First-principles data

- KH2PO3S (space group Cm, #8): DFT (r2SCAN) volume per atom 14 Å3/atom [measured: volume 14.40 Å³/atom (293 K, diffraction)]
- AgAsSe (space group Pbcn, #60): DFT (r2SCAN) volume per atom 25 Å3/atom